Computed values

According to r2SCAN+rVV10, Ca4ZnO5 in I4 has a mean atomic volume of 13 Å³/atom.

According to r2SCAN, Na5H13C4P2O16 in C2/c, no. 15 has a mean atomic volume of 10 Å³/atom. In experiments on it, the volume is 10.11 Å³/atom (diffraction).

According to PBEsol, A15 Nb3Sb has a mean atomic volume of 18 Å³/atom. In experiments on it, the volume is 18.24 Å³/atom (diffraction).

According to optB86b-vdW, SiTe in Cmcm, no. 63 has a mean atomic volume of 29 Å³/atom.

According to r2SCAN, TiTe in P6_3/mmc, no. 194 has a mean atomic volume of 23 Å³/atom. Experiment gives TiTe (P63/mmc) a volume of 20.34 Å³/atom (diffraction).

At the r2SCAN level, VCr2Si in P42/mmc shows a mean atomic volume of 12 Å³/atom.

According to r2SCANh, Ga15ScAg16Te8S24 in P1, no. 1 has a mean atomic volume of 24 Å³/atom.

According to r2SCAN, Gd8InAl7O24 in P-1 has a mean atomic volume of 11 Å³/atom.

At the r2SCAN level, AlW in Fd-3m, no. 227 shows a mean atomic volume of 15 Å³/atom.

At the r2SCANh level, Be15MgSe8S8 in Fmm2, no. 42 shows a mean atomic volume of 16 Å³/atom.

According to r2SCAN, kesterite ZnCu2SiTe4 has a mean atomic volume of 27 Å³/atom.

According to r2SCAN+rVV10, betaII-VLi3O4 has a mean atomic volume of 10 Å³/atom. Experimentally, it has a volume of 10.65 Å³/atom (diffraction).

According to optB86b-vdW, Nd2O2Se in P-3m1, no. 164 has a mean atomic volume of 19 Å³/atom. Experiment gives it a volume of 19.12 Å³/atom (diffraction).

At the r2SCAN level, BiAg3Se4 in C2/m, no. 12 shows a mean atomic volume of 23 Å³/atom.

According to vdW-DF-cx, Hf8PTe7Se32 in C2/m, no. 12 has a mean atomic volume of 26 Å³/atom.

At the r2SCAN level, Zr15AgO32 in P1, no. 1 shows a mean atomic volume of 11 Å³/atom.

At the r2SCAN+D4 level, BiSb3Te6 in R3m shows a mean atomic volume of 34 Å³/atom.

According to r2SCAN+U, Fe11Ti5O24 in P1 has a mean atomic volume of 10 Å³/atom.

At the PBE0 level, MnPb7Li8K8F48 in P312, no. 149 shows a mean atomic volume of 16 Å³/atom.

At the r2SCAN level, AgY2Se in P6_3/mmc, no. 194 shows a mean atomic volume of 25 Å³/atom.

According to r2SCAN+rVV10, BiAgCs2Cl6 double perovskite in Fm-3m, no. 225 has a mean atomic volume of 31 Å³/atom. When it is measured, the volume is 31.43 Å³/atom (293 K, diffraction).

At the r2SCAN+rVV10 level, orthorhombic InYO3 shows a mean atomic volume of 13 Å³/atom. In the lab, InYO3 (P63cm) shows a volume of 13.86 Å³/atom (diffraction).

At the HSEsol level, W2BaO6 in Cmcm, no. 63 shows a mean atomic volume of 14 Å³/atom.

At the r2SCAN level, layered hexagonal MoMgN2 shows a mean atomic volume of 10 Å³/atom. Measurements on it find a volume of 9.68 Å³/atom (298 K, diffraction).